DFT results

Compound, Symmetry, System, Method, Remark, Result, experimental value
MoWS3Se, -, "ultrathin sheet, +2% uniaxial strain in its plane, at right angles to a shortest lattice vector", PBEsol, doubtful, hole conductivity effective mass (directional harmonic mean) 0.491 m₀, -
RhAgK2Cl6, Fm-3m, -, LDA, -, calculated minimum direct energy gap 0.374 eV, -
lithium metaantimonate (LiSbO3), R-3c, -, r2SCAN, -, bulk modulus B0 166 GPa, -
Sc4La2As2S, Cm, -, r2SCAN, -, unit-cell parameter a 12.43 Å; unit cell dimension b 3.869 Å; unit-cell edge length c 9.069 Å; calculated density 4.875 g/cm³; mean nearest-neighbour distance 2.722 Å; lattice parameter β (conventional cell) 92.68 °, -
CoPd2K2S4, Fmmm, spins alternating (001) planes, r2SCAN, -, total magnetic moment per atom 0.00 Bohr magnetons per atom, -
Cd5HgS3Se3, P3m1, -, SevenNet-l3i5 (machine-learned potential), -, "elastic stiffness coefficient c44 12.51 GPa; νH 0.367; polycrystalline longitudinal sound velocity 3.564 km s⁻¹; speed of sound (shear waves, polycrystal) 1.635 km s⁻¹; θD from elastic constants 180.2 K", -
In2V3TiSi2, P3m1, -, MVS, -, density of electronic states g(E) within roughly 0.2 eV on either side of the Fermi level 0.573 states/eV per atom; spin polarisation near the Fermi level 19.63 %; largest atomic spin magnetic moment 0.762 μ_B, -
NiCa2N2, C2/m, -, MS0, doubtful: it includes the strain energy of another functional's geometry, E_f -0.57 eV per atom, -
Bi2AuZr6, P-62m, -, SevenNet-0 (machine-learned potential), -, E_f -0.35 eV per atom, -
ScCa2O3F, P4/nmm, -, HSE06, -, calculated minimum direct energy gap 5.457 eV, -
Ca3SrSiGe, Pmc2_1, -, MACE-MPA-0+D3(BJ) (machine-learned potential), -, relative energy E_rel (reference: Pm ordering) 0.551 meV per atom, -
TiZrTaSe6, P3m1, +1.5% biaxial strain in the (0001) plane, r2SCAN+rVV10, -, cell volume per atom 23.7 Å^3/atom, -
Ni2Ru3, R-3m, -, r2SCAN, -, calculated density 11.10 g/cm³; mean nearest-neighbour distance 2.550 Å; unit-cell parameter a 2.633 Å; unit-cell edge length c 31.43 Å; mean distance d_avg of the 12 nearest atoms from the Ru site 2.631 Å, -
corundum-type divanadium trioxide, -, at 6 GPa, r2SCAN, -, cell volume per atom 9.8 Å^3/atom, V2O3 (R-3c) at ambient pressure: volume 9.91 Å³/atom (diffraction)
C8H6Br4, P-1, at 8 GPa, HSE06+BSE, -, lowest direct exciton binding energy 0.703 eV; lowest optically allowed excitonic transition energy 3.092 eV; RI at 589 nm (incl. excitons) 2.302, -
CdZn6S7, R3m, -, Stillinger-Weber (force field), -, cell volume per atom 20.4 Å^3/atom, -